DFT results

Sr4PBr5 (C2/m, monoclinic) by MACE-MPA-0+D3(BJ) (machine-learned potential) => atomic volume 34 Å3/atom
La2Sc2Sb2P (I4/mmm, tetragonal) by r2SCAN => atomic volume 28 Å3/atom
Ti6CuRhPt4 intermetallic (I4/mmm, tetragonal) by r2SCAN+SOC => atomic volume 15 Å3/atom
Al3B2N4P (Imm2, orthorhombic) by r2SCAN => atomic volume 10 Å3/atom
ScSbTe (I4/mmm, tetragonal) by PBEsol => atomic volume 25 Å3/atom
rubidium lithium zinc oxide (RbLiZnO2) (I-4m2, tetragonal) by HSE06 => atomic volume 14 Å3/atom
LaCo3Rh2 intermetallic (Cmmm, orthorhombic) by PBEsol => atomic volume 15 Å3/atom
NbCo (Pnma) by r2SCAN+rVV10 => atomic volume 14 Å3/atom
Zr5TiPd10 intermetallic (I4mm, tetragonal) by PBEsol => atomic volume 17 Å3/atom
Mn3Fe6Co2Ni4 intermetallic (P-1, triclinic) by r2SCAN (remark: doubtful) => atomic volume 12 Å3/atom
ScZrIrAg intermetallic (F-43m, cubic) by r2SCAN => atomic volume 18 Å3/atom
Cd8SeSTe6 (Pm, monoclinic) by PBEsol => atomic volume 32 Å3/atom
Ti3TaC2N2 (R-3m) by PBEsol => atomic volume 10 Å3/atom
Sc2PAs (P6_3/mmc, hexagonal) by r2SCAN => atomic volume 20 Å3/atom
MgSbTe2Br (C2/m, monoclinic) by GAM => atomic volume 36 Å3/atom
Au (Im-3m) by r2SCAN => atomic volume 18 Å3/atom [measured: Au (Fm-3m): volume = 16.88 Å³/atom (293 K, diffraction)]
indium aluminum phosphide (In4AlP5) (I-4m2, tetragonal) by HSE06 => atomic volume 25 Å3/atom
ZrNi5Al4 (P4/mmm) by PET-OMat-S (machine-learned potential) => atomic volume 13 Å3/atom
W3Ta2MoAl2 intermetallic (Pm, monoclinic) by PBEsol => atomic volume 16 Å3/atom
Ti2CuAl4 (R3m) by r2SCAN => atomic volume 16 Å3/atom
Sr4N2FBr (C2/m, monoclinic) by PBEsol => atomic volume 21 Å3/atom
Zr2AuHg (Fmmm) by PBEsol => atomic volume 20 Å3/atom
InAl4As3Sb2 (Cm, monoclinic) by HSE06 => atomic volume 26 Å3/atom
In10Sn4Bi (I4/m) by PBEsol => atomic volume 30 Å3/atom